First-principles data

KRuO3 [R-3] by HSE06 -> E_form -1.23 eV atom⁻¹
Ra2LaSbO6 [No. 225] by r2SCAN -> computed bandgap energy 4.62 eV
TiV2O5 [No. 9] by r2SCAN+U -> mean atomic volume 10.5 Å³/atom
SrIn2O4 [No. 62] by r2SCANh -> computed bandgap energy 3.44 eV; vs experiment: band gap 3.6 eV (tunnel structure)
KCu2ClF5 [No. 9] by r2SCAN -> mean atomic volume 16.0 Å³/atom
NbSbO4 [Cc] by r2SCAN -> mean atomic volume 13.7 Å³/atom; vs experiment: NbSbO4 (Pna21): volume 13.47 Å³/atom (diffraction)
Ga4B9N9S4 [No. 156] by r2SCAN+rVV10 -> E_form -1.20 eV atom⁻¹
RbMnGa2O5 [No. 40] by r2SCAN+U -> ρ_calc 4.31 g/cc, energy relative to competing phases 111 meV atom⁻¹
SrLaFeO4 [I4mm] by r2SCAN+U+rVV10 -> E_form -2.93 eV atom⁻¹
V2Re3Mn [No. 164] by r2SCAN -> magnetization M 0.00 μ_B/atom
FeCo2P [No. 82] by PBE -> computed bandgap energy 0.00 eV
CsCrF3 [C2/c] by r2SCAN+U -> computed bandgap energy 2.86 eV
RbMn2Cl6 [No. 119] by r2SCAN+U -> ρ_calc 2.85 g/cc, energy relative to competing phases 70 meV atom⁻¹, total density of states (TDOS) at E_F 0.13 per eV per atom
Rh2O3(II) by r2SCAN -> mean atomic volume 10.2 Å³/atom
KFeAlH6 [No. 216] by PBE -> magnetization M 0.00 μ_B/atom
LiInSe2 [No. 21], spin-paired calculation by r2SCAN -> mean atomic volume 26.2 Å³/atom